1. monoclinic Ti4N4SO in Cm: HSE calculated E_g 2.8 eV
2. 1T-hafnium disulfide, freestanding sheet, 1 monolayer: r²SCAN calculated E_g 1.6 eV; vs experiment: bulk HfS2 (P-3m1): band gap = 1.9 eV
3. zinc-blende gallium arsenide(110) slab in F-43m, t_film = 12.1 Å: GGA-PBEsol calculated E_g 0.8 eV; vs experiment: bulk GaAs (zincblende, F-43m): band gap = 1.43 eV
4. Hf2ZrS4Se2 in C2/m: GW (G0W0@PBEsol) calculated E_g 1.3 eV
5. orthorhombic SnCu2Ag in Cmcm: GGA-PBEsol calculated E_g 0.0 eV
6. alpha-tin selenide in Pnma, freestanding sheet, 4 ML: HSE06@PBE calculated E_g 1.2 eV; vs experiment: SnSe (alpha phase, Pnma): band gap = 1.4 eV (few layers, film, 6 layers, 4.2 K, scanning tunneling spectroscopy)
7. ZrO2 (zirconia), (100)-oriented slab, around 7 Å in thickness: r²SCAN calculated E_g 4.0 eV
8. orthorhombic CsNC(010) slab in Amm2, t_film = 14.4 Å: r²SCAN+D4 calculated E_g 4.8 eV
9. BN (boron nitride), freestanding sheet: HSE calculated E_g 5.6 eV
10. HfPt3Se4Te4 in P3m1, sheet, 2 layers: HSE calculated E_g 0.4 eV
11. trigonal ZnHgMgS3(11-20) slab in P3m1, t_film = 6.0 Å: HSE06@PBE calculated E_g 3.0 eV
12. cristobalite-like GeSe2 in I-42d, (110) surface, 14.3 Å film: GGA-PBE calculated E_g 1.3 eV; vs experiment: bulk GeSe2 (amorphous, glass): optical gap = 2.24 eV (approximate)
13. CdHgSSe in R3m, (11-20) surface, 4.3 Å film: r²SCAN calculated E_g 1.9 eV
14. orthorhombic Sr2Si (distrontium silicide) in Pnma: RPBE calculated E_g 0.4 eV
15. Sn4TeSSe2, sheet: GLLB-SC calculated E_g 0.9 eV
16. hexagonal HfN (hafnium nitride) in P6_3/mmc, (10-10) surface, t_film = 5.5 Å: r²SCAN calculated E_g 0.0 eV; vs experiment: bulk HfN (Fm-3m): band gap = 0 eV (a metal, no gap)
17. NaCl-type yttrium arsenide(001) slab, t_film = 11.7 Å: r²SCAN calculated E_g 0.0 eV
18. Mg3Si2GeP6 in P31m: r²SCAN calculated E_g 0.0 eV
19. PbBr2 in P63mc, sheet, 4 layers: r²SCAN calculated E_g 3.0 eV; vs experiment: bulk PbBr2 (Pnma): optical gap = 3.97 eV (8 K, polarized reflectance)
20. zinc-blende boron phosphide(110) slab in F-43m, t_film = 11.3 Å: WC calculated E_g 0.2 eV; vs experiment: bulk BP (zinc blende, F-43m): band gap = 2.0 eV
21. Ga4TeSeS2, freestanding sheet: HSE calculated E_g 2.3 eV
22. beta-gallium selenide, freestanding sheet, 2 ML: r²SCAN+D3(BJ) calculated E_g 2.1 eV; vs experiment: GaSe (P63/mmc): band gap = 3.5 eV (film, doped, 1 layer, 77 K, scanning tunnelling spectroscopy)
23. tetragonal ordered Al0.5Ga0.5N in P4/mmm: PBE+D3(BJ) calculated E_g 1.0 eV
24. tetragonal CoPtFeMn(110) slab in P4mm, t_film = 8.0 Å: GGA-PBEsol calculated E_g 0.0 eV
25. rhombohedral ordered Ge0.25Si0.75(11-20) slab in R3m, 7.8 Å layer with hydrogen surface passivation: GGA-PBEsol calculated E_g 1.1 eV
26. rhombohedral ZrSiC2(11-20) slab in R3m, t_film = 9.9 Å: HSE06@PBE calculated E_g 1.5 eV
27. BAlAsSb in R3m, (11-20) surface, 5.8 Å film: r²SCAN (remark: doubtful: the gap is so narrow that the bands may be crossed or inverted) calculated E_g 0.1 eV
28. SnO2 in P3221, (0001) surface, 8.3 Å film: HSE calculated E_g 3.4 eV; vs experiment: SnO2 (P42/mnm): band gap = 3.5 eV (n-type electrode)
29. BeZnO2 in I-42d, (110) surface, 9.1 Å film: HSE06@PBE calculated E_g 4.4 eV
30. In4TeSeS2 in Cm, sheet, 1 layer: HSE06@PBE calculated E_g 2.0 eV
31. diyttrium carbide electride(11-20) slab, t_film = 8.9 Å: r²SCAN+rVV10 calculated E_g 0.0 eV; vs experiment: bulk Y2C (R-3m): band gap = 0 eV (metallic, no gap)
32. PbAs2O6 in P-31m: HSE calculated E_g 3.4 eV